Simulation summary

r2SCAN meta-GGA predicts that CsCrUO6(OH)·H2O (space group P21/c) has a ΔHf of -2.09 eV per atom.
r2SCAN meta-GGA predicts that Sn2Au4MgBa (space group R-3m) has a ΔHf of -0.50 eV per atom.
r2SCAN meta-GGA predicts that Mo4NbSc (space group F-43m) has a ΔHf of -0.01 eV per atom.
r2SCAN meta-GGA gives Ni2LaGe (space group Pmma) a ΔHf of -0.57 eV per atom.
r2SCAN+rVV10 gives TiF4 (space group P21/c) a ΔHf of -3.65 eV per atom. Experimentally, TiF4 (Pnma) has a formation enthalpy of -1647 kJ/mol (at 298 K).
r2SCAN+U predicts that VPuLiF6 (space group P-31c) has a ΔHf of -3.52 eV per atom.
r2SCAN meta-GGA predicts that ScCuBaSe3 (space group Cmcm) has a ΔHf of -1.74 eV per atom.
r2SCAN meta-GGA predicts that pentlandite FeCo8S8 has a ΔHf of -0.42 eV per atom.
r2SCAN+rVV10 gives SnGaAgSe4 (space group I-4) a ΔHf of -0.47 eV per atom.
r2SCAN+rVV10 gives C14H12N2O3 (space group Cc) a ΔHf of -0.12 eV per atom.
r2SCAN meta-GGA predicts that AlCuFeTi (space group F-43m) has a ΔHf of -0.29 eV per atom.
r2SCAN meta-GGA predicts that Co3Fe (space group P2/m) has a ΔHf of -0.09 eV per atom.
r2SCAN+rVV10 predicts that Na3GeTe3 (space group P21/c) has a ΔHf of -0.78 eV per atom.
r2SCAN+rVV10 predicts that C14H12Cl2CuN4S2 (space group P21) has a ΔHf of -0.11 eV per atom.
r2SCAN meta-GGA predicts that YPd4Si (space group Cmmm) has a ΔHf of -0.80 eV per atom.
r2SCAN meta-GGA gives Al2IrSr (space group R-3m) a ΔHf of -0.69 eV per atom.